Computed values

We ran PBE0 on the neutral V$_\text{O}$ defect (next to 3 Ga and 1 Sc) in ordered ScIn$_{0.5}$Ga$_{0.5}$O$_3$ (P$\bar{3}$m1, #164) (30-atom simulation cell) and found that its calculated widest band gap in the vicinity of the Fermi level is 3.320 eV and its calculated occupied-unoccupied gap is 3.320 eV.
When the neutral V$_\text{As}$ defect in Ca$_2$AsCl (P3m1, #156) (36-atom simulation cell) is calculated with HSE06@PBE, the calculated widest band gap in the vicinity of the Fermi level is 0.691 eV.
When the (010) surface of WP2 (Cmc21) (11.2 Å film) is calculated with DFT-LDA, the electron work function is 5.12 eV.
When the (111) facet of body-centered cubic tungsten (film thickness 7.4 Å) is calculated with revPBE, the calculated band-gap energy is 0.00 eV. In experiments on bulk W (Im-3m), the band gap is 0 eV (a metal, no gap).
We ran HSE03 on the (001) surface of rock-salt ScN (Fm-3m) (6.8 Å film) and found that its ionization potential is 3.94 eV.
We ran r2SCAN meta-GGA on the (010) facet of orthorhombic calcium chloride (Pnnm, #58) (film thickness 13.0 Å) and found that its γ$_{surf}$ is 0.32 J m-2.
We ran DFT-LDA on the (100) facet of Ni$_2$GaAs (Pmn2$_1$, #31) (film thickness 3.5 Å) and found that its electron work function is 4.64 eV.
We ran DFT-LDA on the (11$\bar{2}$0) facet of WC-type molybdenum phosphide (film thickness 4.8 Å) and found that its mean NN distance is 2.388 angstrom, its separation of the film's two opposite outermost atomic planes is 3.647 angstrom and its shortest interatomic distance is 2.328 angstrom.
We ran PBE+D3(BJ) on HfZrNbS$_6$ (Cm, #8) and found that its V/N is 20.3 Å³ per atom.
When a sheet of Ga2TeSe (R3m) (3 layers) is calculated with HSE06@PBE, the calculated band-gap energy is 1.17 eV. Measurements on GaTe0.5Se0.5 (alloy, monoclinic, C2/m) find a band gap of 1.8 eV (nanostructure, photoluminescence).
When wurtzite aluminum nitride (P6$_3$mc, #186) is calculated with HSE06@PBE, the calculated band-gap energy is 5.39 eV. As measured, it has a band gap of 6.1 eV (wurtzite, 0 K).
We ran DFT (PBE) on a (100)-oriented film of WP (tungsten phosphide) (~11 Å thick, outermost P replaced by C) and found that its N(E) within ~0.2 eV of E$_F$ is 0.368 states/eV per atom.